We ran rSCAN on a freestanding sheet of ZrSSe and found that its computed E_g (direct) is 1.577 eV.
We ran DFT-PBE on Bi₃Mg₂Ba₃ [P4̄m2, No. 115] (at 6 GPa) and found that its lattice parameter along the a axis is 4.797 Å, its length of lattice vector c is 11.11 Å, its crystal density is 7.063 g/cc, its average nearest-neighbor distance ⟨d_NN⟩ is 3.366 Å, its distance from barium to the closest atom in its first coordination shell is 3.301 Å and its longest center-to-vertex distance in the Ba coordination polyhedron is 3.508 Å.
When Zn₂Mg₂S₃Se [P3m1, No. 156] is calculated with DFT-PBE, the hole eff. mass (directional harmonic avg.) is 0.433 m0.
When K₂ClBr [C2/m, No. 12] (+6.75% shear strain between [100] and [010]) is calculated with WC, the hole eff. mass (directional harmonic avg.) is 1.548 m0.
When beta-Si₃N₄ is calculated with PET-OMat-S+D3(BJ) (machine-learned potential), the volume per atom is 10 Å³/atom. Measurements on it find a volume of 10.40 Å³/atom (295 K, diffraction).
We ran r2SCANh on GeZrO₄ [R3̄m, No. 166] and found that its computed E_g (direct) is 3.374 eV.
When SnGeSSe [Pm, No. 6] (+2% biaxial strain in the (001) plane) is calculated with rev-vdW-DF2, the volume per atom is 25 Å³/atom.
When MoVTa₂C₂ [P3m1, No. 156] is calculated with PET-OMAD-S (machine-learned potential), the Voigt–Reuss–Hill shear modulus is 101.8 GPa, the Young's modulus (Voigt–Reuss–Hill average) is 267.2 GPa, the elastic stiffness constant C11 is 444.3 GPa, the elastic stiffness constant C12 is 125.6 GPa, the elastic stiffness constant C13 is 147.8 GPa and the elastic stiffness constant C33 is 413.1 GPa.
When HgF [I4/mmm, No. 139] is calculated with r2SCAN+D3(BJ), the crystal density is 10.11 g/cc, the average nearest-neighbor distance ⟨d_NN⟩ is 2.177 Å, the lattice parameter along the a axis is 3.610 Å, the length of lattice vector c is 11.07 Å and the average distance from the F site to the atoms in its nearest-neighbour shell is 2.177 Å. As measured, it has a density of 8.73 g/cm³ and a = 3.66, c = 10.9 Å (calomel type (D3_1)).
We ran DFT-PBEsol on Ti₃HfO₈ [Cmmm, No. 65] and found that its average electronic part of the relative permittivity is 7.027 and its long-wavelength index of refraction (isotropic average) is 2.651.
We ran DFT (LDA) on GaInCu₂O₄ [Imm2, No. 44] (remark: doubtful) and found that its hole eff. mass (directional harmonic avg.) is 2.949 m0.
When Al₄PAs₂Sb [P3m1, No. 156] is calculated with DFT (LDA) (remark: without LO-TO splitting), the highest phonon wavenumber at q = 0 (without LO–TO splitting) is 427 cm-1.
When corundum-type In₂O₃ [R3̄c, No. 167] (+0.75% uniaxial strain along [11-20]) is calculated with DFT-PBEsol, the strain energy is 0.377 meV/atom and the uniaxial stress σ (positive in tension) is 1.383 GPa.
When anatase HfO₂ (+1% biaxial strain in the (001) plane, other dimensions held) is calculated with DFT (r2SCAN), the strain energy is 3.685 meV/atom and the half-trace of the in-plane stress tensor (compression negative) is 4.606 GPa.
When SnGeO4 [P21/c] (+1.6% biaxial strain in the (001) plane, other dimensions held) is calculated with HSE06@PBE, the computed E_g (direct) is 2.032 eV.
We ran PBE+D3(BJ) on W2Se3Te [Pmn21] and found that its heat of formation is -0.4 eV/atom.